Calculated properties

[r2SCAN+rVV10] C20H14MnS10 (P-1): highest spin moment of any atom = 3.639 μ_B
[PBEsol] MgLa2CrO6 (R-3), under biaxial strain of -1.6% in the (0001) plane: volume per atom = 11.3 Å^3/atom
[HSE06] PdAu2F5 (C2/m): calculated E_gap = 0.00 eV
[r2SCAN] CdGeCl6 (R-3): bulk modulus K = 32 GPa
[BEEF-vdW] Ba2LaRhO6 (C2/m): total magnetic moment per atom = 0.20 μB/atom
[PET-OMAD-S (machine-learned potential)] Sc2TiNbGe2 (P-4m2): lowest optical-branch frequency at the BZ center (negative for an imaginary mode) = 118.9 1/cm
[GFN1-xTB (tight binding)] Ga6P4SbAs (C222): Debye temperature from elastic constants = 314.5 K
[r2SCAN-L] Cl (Pbca): calculated E_gap = 2.63 eV
[r2SCAN] Fe2Ga2O5 (P-3m1), spins alternating (11-20) planes (remark: doubtful: it includes the strain energy of another functional's geometry): relative energy vs. the run started from ferromagnetic order = 95.46 meV per Fe atom
[PBEsol] TaCo2Al5 (I4/mmm), at 6 GPa: volume per atom = 13.0 Å^3/atom
[MACE-MPA-0 (machine-learned potential)] Al6Sn5 (R-3c): E_f = 0.17 eV atom⁻¹
[PET-OMat-S (machine-learned potential)] VCo3 (P6_3/mmc), under biaxial strain of -1.5% in the (0001) plane: strain energy E_s = 7.861 meV/atom, mean biaxial stress (tension positive) = -7.975 GPa
[LAK] chalcopyrite zinc tin phosphide (I-42d): calculated E_g^dir = 1.773 eV [experimental value: band gap 1.66 eV (298 K, direct)]
[PBEsol] FeNi5 (Cmmm): E_f = -0.06 eV atom⁻¹
[PET-OMat-S+D3(BJ) (machine-learned potential)] C14H12O8S4 (P-1), +2% biaxial strain in the (001) plane: volume per atom = 11.5 Å^3/atom [experimental value: unstrained C14H12O8S4 (P-1): volume 11.43 Å³/atom (100 K, diffraction)]
[PBEsol] Ac2SeH4 (R-3m): volume per atom = 16.7 Å^3/atom